Calculated properties

compound, space group, case, functional, volume per atom [Å3/atom], experimental value
face-centered cubic Mo, -, -, EAM (force field), 17.5, Mo (Im-3m): volume = 15.58 Å³/atom (diffraction)
GeIr2Ni6Si3, Pm, -, PET-OMat-S (machine-learned potential), 12.1, -
CuSb2Sn, R3m, -, LDA, 28.1, -
Al2BiLaO6, P4/mmm, -, WC, 10.7, -
MgN2Si, P-6m2, -, r²SCAN+D3(BJ), 9.6, -
CaHf2O6Sr, Cmmm, -, MACE-MPA-0+D3(BJ) (machine-learned potential), 13.3, -
tetragonal BaC2, I4/mmm, -, PBE, 23.3, -
TaNb3N4, C2/m, -, PBEsol, 10.5, -
CoNiRuTa, F-43m, -, PBE+rVV10L, 13.5, -
O2Si, P6422, +4.5% biaxial strain in the (0001) plane, PBEsol, 14.2, unstrained O2Si (P6222): volume = 13.23 Å³/atom (diffraction)
CHfNTi, Pm, -0.8% uniaxial strain along [001], MACE-MPA-0 (machine-learned potential), 11.0, -
Bi2Pd3S2, R-3m, -, PBEsol, 20.2, -
N2O8Zn3, P21/c, -, revPBE+D3(BJ), 10.1, -
La4Ni3O10, I4/mmm, -0.8% biaxial strain in the (001) plane, PET-OMat-S (machine-learned potential), 12.2, unstrained La4Ni3O10 (Cmce): volume = 12.16 Å³/atom (diffraction)
AsN4Sn2Tl, I-4, at 4 GPa, PBEsol, 15.2, -
FeNi2Pd, R3m, -1% uniaxial strain along [0001], r²SCAN, 12.2, -